Calculated properties

Formula  Space group  Case  Functional  Atomic volume [A^3/atom]  expt.
ordered Ge0.25Si0.75C  Pmm2  -3% biaxial strain in the (001) plane  DFT-LDA  10  -
Ag2AlLi  P4/mmm  +0.5% biaxial strain in the (001) plane  BLYP  17  unstrained Ag2AlLi (Fm-3m): volume 15.74 Å³/atom (diffraction)
LaY  P-6m2  +1.2% biaxial strain in the (0001) plane  SCAN  36  -
hexagonal close-packed Ag  -  -  GFN1-xTB (tight binding)  19  volume 17.81 Å³/atom (diffraction)
BaPd2PSb  P4mm  +2% biaxial strain in the (001) plane  GGA-PBE  24  -
CGe  P3m1  -3% biaxial strain in the (0001) plane  r²SCAN  11  -
CuAu-ordered GaAs0.5Sb0.5  P-4m2  -  MACE-MPA-0 (machine-learned potential)  27  -
ScNbGe2F6  Amm2  -  r2SCAN+rVV10  15  -
cubic CoLaO3  -  at 7.5 GPa  GGA-PBEsol  11  CoLaO3 (Pm-3m) at ambient pressure: volume 11.15 Å³/atom (diffraction)
GeHfSi7Ti7  Pm  -  PET-OMat-S (machine-learned potential)  15  -
Ge5Si7  P3m1  -1.5% biaxial strain in the (10-10) plane  GFN1-xTB (tight binding)  22  -
CoNiSi4  C2/m  +3% uniaxial strain along [001]  GGA-PBE  13  -
CaGa2O6Pb  R-3  at 3 GPa  PET-OMat-S (machine-learned potential)  14  -
As4Ga4PSb  Cm  -  SevenNet-l3i5+D3(BJ) (machine-learned potential)  24  -
CN2Nb2Ta  Imm2  -  GGA-PBE  11  -
B1 ClLi  -  -  GGA-PBE  17  volume 17.00 Å³/atom (diffraction)
LiMg7  P-6m2  -0.5% biaxial strain in the (0001) plane  PBE+D4  22  -
beta-N4Si3  -  started as P63  GFN1-xTB (tight binding)  11  volume 10.39 Å³/atom (200 K, diffraction)
O6Pb2TiZr  P4mm  -1.2% biaxial strain in the (100) plane  GGA-PBE  14  -
N3NbTa2  P-62m  -  PET-OMAD-S (machine-learned potential)  11  -
Cu4GaIn3O8  P2/m  at 12 GPa  MACE-MPA-0 (machine-learned potential)  13  -
AlN  Fm-3m  -  DFT-LDA  8  AlN (P63mc): volume 10.43 Å³/atom (diffraction)
alpha-OSn  P4/nmm  +2.4% uniaxial strain along [001]  DFT-LDA  17  unstrained OSn (P4/nmm): volume 17.48 Å³/atom (diffraction)
Al2GaN4Y  P-42m  -  PET-OMAD-S+D3(BJ) (machine-learned potential)  12  -